Simulation summary

Task: estimate the DFT-PBE result for a neutral missing O atom in cubic NiN2O6 (Pa-3) (simulation box of 36 atoms).
Answer: average outward movement of the atoms coordinating the defect site -0.056 Å and maximum host-atom displacement 0.151 Å

Q: What does DFT (LDA) give for a (11-20)-oriented rhombohedral Si2GeSn surface (R3m) (4.1 Å thick hydrogen-passivated film) (remark: doubtful: it includes the strain energy of another functional's geometry)?
A: The surface energy referenced to the bulk and molecular H2 is 0.062 J/m2.

In experiments on GaP (F-43m), the band gap is 2.26 eV (300 K).
Q: What does DFT-PBE give for cubic GaP?
A: The calculated band gap Eg is 1.58 eV.

Measurements on WS2 (P63/mmc) find an optical gap of 2.09 eV (nanostructure, 1 layer, 5 K, photoluminescence).
Task: estimate the PBE+D3(BJ) result for an atomically thin sheet of hexagonal WS2 (P63/mmc) (2 monolayers).
Answer: calculated band gap Eg 1.36 eV